Calculated properties

AM05 run on Ba2CuTeO6 (space group C2/m) finished: volume = 14.3 Å³ per atom [measured: Ba2CuTeO6 (I4/m): volume 13.50 Å³/atom (diffraction)]
rev-vdW-DF2 run on defect chalcopyrite HgGa2Se4 (space group I-4) finished: volume = 26.1 Å³ per atom
rev-vdW-DF2 run on monoclinic mercurous sulphate (space group P2/c, #13) finished: volume = 17.2 Å³ per atom [measured: volume 16.59 Å³/atom (295 K, diffraction)]
BLYP run on tetragonal terbium orthophosphate (space group I4_1/amd, #141) finished: volume = 12.8 Å³ per atom [measured: volume 12.13 Å³/atom (diffraction)]
optB88-vdW run on K2Si2O5 (space group Cc) finished: volume = 15.2 Å³ per atom [measured: volume 15.15 Å³/atom (150 K, diffraction)]
DFT (PBEsol) run on Ag2MoO4 (space group Fd-3m) finished: volume = 14.0 Å³ per atom [measured: volume 14.45 Å³/atom (298 K, diffraction)]
BLYP run on tetragonal BaMn2Sb2 (space group I4/mmm, #139) finished: volume = 29.2 Å³ per atom
PBE0 run on tetragonal LaNiO2 (space group P4/mmm, #123) finished: volume = 13.1 Å³ per atom
HSE06 hybrid DFT run on orthorhombic strontium bismuth niobate (space group Cmc2_1, #36) finished: volume = 14.0 Å³ per atom [measured: volume 13.53 Å³/atom (diffraction)]
SCAN run on A15 Cr3Ga (space group Pm-3n, #223) finished: volume = 14.0 Å³ per atom [measured: volume 12.58 Å³/atom (diffraction)]
vdW-DF2 run on MnWO4 (space group P2/c) finished: volume = 12.2 Å³ per atom [measured: volume 11.58 Å³/atom (diffraction)]
PBE0 run on L21 Ni2SnTi finished: volume = 13.9 Å³ per atom [measured: volume 14.11 Å³/atom (diffraction)]